DFT-PBEsol run on rock-salt AgCl in Fm-3m, No. 225, external pressure of 4 GPa finished: elastic constant C44 = 1.79 GPa, Poisson's ratio (Hill average) = 0.452 [experiment: AgCl (Fm-3m) at ambient pressure: C44 = 6.35 GPa (single crystal, 230 K); AgCl (rock salt, Fm-3m) at ambient pressure: Poisson's ratio = 0.415 (293 K, Hill average of single-crystal constants, ultrasonic pulse)]
DFT-PBEsol run on Mo in Im-3m finished: elastic constant C44 = 106.1 GPa, Poisson's ratio (Hill average) = 0.306, longitudinal speed of sound in a polycrystal = 6.566 km/s, transverse speed of sound in a polycrystal = 3.469 km/s, elastic Debye temperature = 465.2 K [experiment: C44 = 109 GPa (single crystal, 293 K), Poisson's ratio = 0.307, longitudinal speed of sound = 6.25 km/s (polycrystal, 295 K), transverse speed of sound = 3497 m/s (bcc, polycrystal), Debye temperature = 450 K (bcc)]
DFT-PBEsol run on Heusler MgNi2In finished: elastic constant C44 = 88.06 GPa, Poisson's ratio (Hill average) = 0.341
DFT-PBEsol run on TiSe2 in I41/amd finished: elastic constant C44 = 29.52 GPa, Poisson's ratio (Hill average) = 0.203, longitudinal speed of sound in a polycrystal = 4.343 km/s, transverse speed of sound in a polycrystal = 2.651 km/s, elastic Debye temperature = 314.4 K [experiment: TiSe2 (hexagonal layered, charge density wave state, P-3m1): Debye temperature = 251 K (powder, calorimetric, heat capacity)]
DFT-PBEsol run on rhombohedral Bi, external pressure of 1 GPa finished: elastic constant C44 = 16.11 GPa, Poisson's ratio (Hill average) = 0.330, longitudinal speed of sound in a polycrystal = 2.574 km/s, transverse speed of sound in a polycrystal = 1.297 km/s, elastic Debye temperature = 134.1 K [experiment: Bi (R-3m) at ambient pressure: longitudinal speed of sound = 2.18 km/s (polycrystal, 293 K), transverse speed of sound = 1.1 km/s (293 K, isotropic solid), Debye temperature = 120 K (compiled low-temperature limit); Bi (α-As type, R-3m) at ambient pressure: C44 = 11.5 GPa, Poisson's ratio = 0.33]
DFT-PBEsol run on CaAuSb in P63/mmc, No. 194 finished: elastic constant C44 = 19.78 GPa, Poisson's ratio (Hill average) = 0.292, longitudinal speed of sound in a polycrystal = 3.484 km/s, transverse speed of sound in a polycrystal = 1.889 km/s, elastic Debye temperature = 215.2 K
DFT-PBEsol run on TaNbMo2 in Fm-3m, No. 225 finished: elastic constant C44 = 67.71 GPa, Drude plasma energy (mean over directions) = 8.259 eV, resistivity times mean free path, ρλ (mean over directions) = 6.489 10⁻¹⁶ Ω m², Poisson's ratio (Hill average) = 0.338, longitudinal speed of sound in a polycrystal = 5.493 km/s, transverse speed of sound in a polycrystal = 2.717 km/s
PET-OMAD-S (machine-learned potential) run on stannite Cu2ZnGeSe4 in I-42m finished: elastic constant C44 = 37.99 GPa, Poisson's ratio (Hill average) = 0.326, longitudinal speed of sound in a polycrystal = 4.254 km/s, transverse speed of sound in a polycrystal = 2.163 km/s, elastic Debye temperature = 260.1 K [experiment: Debye temperature = 260 K (polycrystal, from elastic constants, from ultrasonic pulse-echo speeds of sound)]
DFT-PBEsol run on face-centered cubic Ir, external pressure of 8 GPa finished: elastic constant C44 = 306.1 GPa, Poisson's ratio (Hill average) = 0.248, longitudinal speed of sound in a polycrystal = 5.802 km/s, transverse speed of sound in a polycrystal = 3.361 km/s, elastic Debye temperature = 462.7 K [experiment: Ir (Fm-3m) at ambient pressure: C44 = 268.82 GPa (single crystal, 298 K), Poisson's ratio = 0.26; Ir (fcc, Fm-3m) at ambient pressure: longitudinal speed of sound = 5380 m/s (293 K), transverse speed of sound = 3050 m/s, Debye temperature = 430 K (mean value)]
PET-OMAD-S (machine-learned potential) run on wurtzite InAs finished: elastic constant C44 = 21.40 GPa, Poisson's ratio (Hill average) = 0.299, Vickers hardness (empirical estimate) = 3.671 GPa, longitudinal speed of sound in a polycrystal = 3.901 km/s, transverse speed of sound in a polycrystal = 2.089 km/s, elastic Debye temperature = 228.0 K [experiment: InAs (F-43m): Poisson's ratio = 0.3, longitudinal speed of sound = 4.2 km/s, transverse speed of sound = 2.35 km/s; InAs (cubic, F-43m): Debye temperature = 251 K; InAs (sphalerite, F-43m): Vickers hardness = 3.3 GPa]
PET-OMAD-S (machine-learned potential) run on AlB2-type NbB2, external pressure of 2 GPa finished: elastic constant C44 = 224.5 GPa, Poisson's ratio (Hill average) = 0.206, longitudinal speed of sound in a polycrystal = 8.508 km/s, transverse speed of sound in a polycrystal = 5.180 km/s, elastic Debye temperature = 817.9 K [experiment: NbB2 (P6/mmm) at ambient pressure: Debye temperature = 720 K (300 K)]
DFT-r2SCAN run on Pt in Fm-3m finished: elastic constant C44 = 53.27 GPa, Drude plasma energy (mean over directions) = 8.849 eV, resistivity times mean free path, ρλ (mean over directions) = 3.604 10⁻¹⁶ Ω m², Poisson's ratio (Hill average) = 0.416, longitudinal speed of sound in a polycrystal = 3.994 km/s, transverse speed of sound in a polycrystal = 1.513 km/s [experiment: C44 = 77 GPa (fcc), plasma energy = 5.15 eV (Drude fit by eye to infrared optical constants), Poisson's ratio = 0.39, longitudinal speed of sound = 3.96 km/s (298 K), transverse speed of sound = 1730 m/s, or 1.73 km/s (293 K)]
PET-OMAD-S (machine-learned potential) run on gray antimony (Sb) finished: elastic constant C44 = 31.48 GPa, Poisson's ratio (Hill average) = 0.232, longitudinal speed of sound in a polycrystal = 3.254 km/s, transverse speed of sound in a polycrystal = 1.921 km/s, elastic Debye temperature = 204.5 K [experiment: C44 = 39.6 GPa (trigonal, single crystal, 298 K), Poisson's ratio = 0.33 (293 K), longitudinal speed of sound = 3140 m/s (rhombohedral, 293 K), transverse speed of sound = 1800 m/s (α-As type), Debye temperature = 211 K (low-temperature value)]
EAM (force field) run on NiAgCu2 in I4/mmm, No. 139 finished: elastic constant C44 = 44.69 GPa, Poisson's ratio (Hill average) = 0.414, longitudinal speed of sound in a polycrystal = 3.924 km/s, transverse speed of sound in a polycrystal = 1.502 km/s, elastic Debye temperature = 213.9 K
MACE-MPA-0 (machine-learned potential) run on WVC2 in R3m, No. 160 finished: elastic constant C44 = 27.40 GPa, Poisson's ratio (Hill average) = 0.424, longitudinal speed of sound in a polycrystal = 5.096 km/s, transverse speed of sound in a polycrystal = 1.852 km/s, elastic Debye temperature = 275.4 K
DFT-PBEsol run on CoAgAl2 in Fm-3m, No. 225 finished: elastic constant C44 = 81.02 GPa, Drude plasma energy (mean over directions) = 6.013 eV, resistivity times mean free path, ρλ (mean over directions) = 8.351 10⁻¹⁶ Ω m², Poisson's ratio (Hill average) = 0.358, longitudinal speed of sound in a polycrystal = 5.567 km/s, transverse speed of sound in a polycrystal = 2.618 km/s
PET-OMAD-S (machine-learned potential) run on B3As2Sb in I-4m2, No. 119 finished: elastic constant C44 = 104.0 GPa, Poisson's ratio (Hill average) = 0.204, Vickers hardness (empirical estimate) = 13.38 GPa, longitudinal speed of sound in a polycrystal = 6.509 km/s, transverse speed of sound in a polycrystal = 3.968 km/s, elastic Debye temperature = 529.7 K
PET-OMAD-S (machine-learned potential) run on 2H-CuScO2 finished: elastic constant C44 = 5.79 GPa, Poisson's ratio (Hill average) = 0.400, longitudinal speed of sound in a polycrystal = 6.284 km/s, transverse speed of sound in a polycrystal = 2.561 km/s, elastic Debye temperature = 371.4 K
PET-OMAD-S (machine-learned potential) run on Be in P63/mmc, No. 194, external pressure of 6 GPa finished: elastic constant C44 = 160.2 GPa, Poisson's ratio (Hill average) = 0.113, longitudinal speed of sound in a polycrystal = 12.99 km/s, transverse speed of sound in a polycrystal = 8.583 km/s, elastic Debye temperature = 1430 K [experiment: Be (P63/mmc) at ambient pressure: C44 = 163 GPa (single crystal), Poisson's ratio = 0.08, longitudinal speed of sound = 12.89 km/s (polycrystal, 295 K), transverse speed of sound = 8880 m/s (293 K), Debye temperature = 1000 K (calorimetric, specific heat)]
PET-OMAD-S (machine-learned potential) run on InAl2NAs2 in I-4m2, No. 119 finished: elastic constant C44 = 41.10 GPa, Poisson's ratio (Hill average) = 0.325, Vickers hardness (empirical estimate) = 5.210 GPa, longitudinal speed of sound in a polycrystal = 5.254 km/s, transverse speed of sound in a polycrystal = 2.676 km/s, elastic Debye temperature = 334.0 K
DFT-PBEsol run on tetragonal PbTiO3 in P4mm, No. 99, (001)-plane biaxial strain: -2% finished: elastic constant C44 = 47.85 GPa, energy relative to the unstrained cell = 2.964 meV/atom, mean in-plane stress, positive in tension = -1.952 GPa, Poisson's ratio (Hill average) = 0.267, longitudinal speed of sound in a polycrystal = 4.093 km/s, transverse speed of sound in a polycrystal = 2.309 km/s [experiment: unstrained PbTiO3 (P4mm): C44 = 65 GPa (single crystal, Brillouin scattering); unstrained PbTiO3 (tetragonal perovskite, P4mm): Poisson's ratio = 0.2]
DFT (LDA) run on Ba in Im-3m, at 1.5 GPa finished: elastic constant C44 = 13.69 GPa, Poisson's ratio (Hill average) = 0.269, longitudinal speed of sound in a polycrystal = 2.175 km/s, transverse speed of sound in a polycrystal = 1.223 km/s, elastic Debye temperature = 111.8 K [experiment: Ba (A2, Im-3m) at ambient pressure: Poisson's ratio = 0.28 (298 K); Ba (Im-3m) at ambient pressure: C44 = 9.5 GPa (300 K, inelastic neutron scattering), longitudinal speed of sound = 2080 m/s (295 K), transverse speed of sound = 1.28 km/s, Debye temperature = 110 K (low temperature)]
PET-MAD-S 1.6+D3(BJ) (machine-learned potential) run on Zn3STe2 in I-4m2, No. 119 finished: elastic constant C44 = 37.89 GPa, Poisson's ratio (Hill average) = 0.286, longitudinal speed of sound in a polycrystal = 4.186 km/s, transverse speed of sound in a polycrystal = 2.292 km/s, elastic Debye temperature = 260.7 K
DFT-PBE run on B2 MgAg in Pm-3m finished: elastic constant C44 = 48.88 GPa, Poisson's ratio (Hill average) = 0.305, longitudinal speed of sound in a polycrystal = 4.158 km/s, transverse speed of sound in a polycrystal = 2.202 km/s, elastic Debye temperature = 276.9 K [experiment: C44 = 48 GPa (B2, single crystal, 298 K)]
PET-OMAD-S (machine-learned potential) run on bct In, external pressure of 4 GPa (remark: doubtful: it relaxed to a cell whose proportions differ from the given one's by over 8%) finished: elastic constant C44 = 18.40 GPa, Poisson's ratio (Hill average) = 0.433, longitudinal speed of sound in a polycrystal = 2.970 km/s, transverse speed of sound in a polycrystal = 1.024 km/s, elastic Debye temperature = 120.8 K [experiment: In (A6 (tetragonal), I4/mmm) at ambient pressure: transverse speed of sound = 710 m/s; In (I4/mmm) at ambient pressure: Poisson's ratio = 0.45 (298 K), longitudinal speed of sound = 2.56 km/s (polycrystal, 293 K), Debye temperature = 108 K (low-temperature value); In (tetragonal, I4/mmm) at ambient pressure: C44 = 6.6 GPa]
GFN1-xTB (tight binding) run on InAl2P2As in I-4m2, No. 119 finished: elastic constant C44 = 37.68 GPa, Poisson's ratio (Hill average) = 0.323, Vickers hardness (empirical estimate) = 4.166 GPa, longitudinal speed of sound in a polycrystal = 5.342 km/s, transverse speed of sound in a polycrystal = 2.731 km/s, elastic Debye temperature = 320.9 K
MACE-MPA-0 (machine-learned potential) run on TiNbCN in P4/mmm, No. 123 finished: elastic constant C44 = 139.1 GPa, Poisson's ratio (Hill average) = 0.253, longitudinal speed of sound in a polycrystal = 8.930 km/s, transverse speed of sound in a polycrystal = 5.133 km/s, elastic Debye temperature = 775.9 K [experiment: TiNbCN (alloy, Fm-3m): Poisson's ratio = 0.22 (sound velocity)]
DFT-PBEsol run on L12 ScAl3 in Pm-3m, at 15 GPa finished: elastic constant C44 = 116.8 GPa, Poisson's ratio (Hill average) = 0.209, longitudinal speed of sound in a polycrystal = 9.101 km/s, transverse speed of sound in a polycrystal = 5.518 km/s, elastic Debye temperature = 738.1 K [experiment: ScAl3 (Pm-3m) at ambient pressure: Poisson's ratio = 0.201]
MS2 run on V in Im-3m finished: elastic constant C44 = 17.59 GPa, Poisson's ratio (Hill average) = 0.434, longitudinal speed of sound in a polycrystal = 6.306 km/s, transverse speed of sound in a polycrystal = 2.146 km/s, elastic Debye temperature = 307.9 K [experiment: C44 = 43.76 GPa (single crystal, 300 K, adiabatic), Poisson's ratio = 0.36 (bcc), longitudinal speed of sound = 6025 m/s (polycrystal), transverse speed of sound = 2.8 km/s (isotropic average of ultrasonic elastic constants of Katahara et al.), Debye temperature = 399 K (compiled low-temperature limit)]
DFT-PBEsol run on B3 BeS finished: elastic constant C44 = 82.58 GPa, Poisson's ratio (Hill average) = 0.222, longitudinal speed of sound in a polycrystal = 8.761 km/s, transverse speed of sound in a polycrystal = 5.238 km/s, elastic Debye temperature = 712.9 K
PET-OMAD-S (machine-learned potential) run on HfSiO in P4/nmm finished: elastic constant C44 = 87.04 GPa, Poisson's ratio (Hill average) = 0.254, longitudinal speed of sound in a polycrystal = 5.816 km/s, transverse speed of sound in a polycrystal = 3.339 km/s, elastic Debye temperature = 472.6 K
DFT-PBEsol run on TiNiSb in F-43m finished: elastic constant C44 = 62.93 GPa, Poisson's ratio (Hill average) = 0.302, longitudinal speed of sound in a polycrystal = 5.482 km/s, transverse speed of sound in a polycrystal = 2.920 km/s, elastic Debye temperature = 378.6 K